First-principles data

cubic zirconium mononitride (001) surface, 6.8 Å film | DFT (PBEsol) | workfunction: 2.37 eV; vs observed: ZrN (Fm-3m): work function = 3.9 eV
cubic gallium(III) phosphide | PBEsol+D3 | theoretical band gap: 1.56 eV; vs observed: band gap = 2.24 eV (p-type)
magnesium metasilicate perovskite (001) surface, 4.8 Å film | HSE06@PBE | theoretical band gap: 5.17 eV; vs observed: bulk MgSiO3 (enstatite, Pbca): band gap = 8.8 eV (300 K, normal-incidence specular reflectance)
HfCoNiSi2 (space group C2/m), (010) surface, 3.7 Å film | r²SCAN+rVV10 | workfunction: 4.80 eV
NaCl-type lithium hydride | r²SCAN+D3(BJ)-ATM | highest Γ-point phonon frequency of the simulation cell: 1091 cm⁻¹
orthorhombic iridium monosilicide | PET-OMAD-S (machine-learned potential) | mean atomic volume: 14.0 Å^3/atom; vs observed: volume = 13.99 Å³/atom (diffraction)
BaTaSbO6 (space group P312), neutral O interstitial, 27-atom cell, from the pure elements | MACE-MPA-0 (machine-learned potential) | formation energy E_f: 1.04 eV
CrMnB8 (100) surface (space group C2/m), 8.1 Å film | r²SCAN+rVV10 | workfunction: 5.49 eV
ordered In0.5Al0.5P0.5As0.5 (11-20) surface (space group R3m), 12.2 Å film | DFT (PBEsol) | theoretical direct gap E_g,dir: 1.282 eV
rhombohedral aluminium carbide (11-20) surface (space group R-3m), 6.7 Å film | DFT (PBE) | ionization potential: 4.74 eV
Ni4AgCuIn2 (space group Pm) | DFT (r2SCAN) | DOS within ~0.4 eV of E_F: 0.588 states/eV per atom
ordered In0.5Ga0.5Te (space group P-6m2) | HSE06@PBE | theoretical band gap: 0.75 eV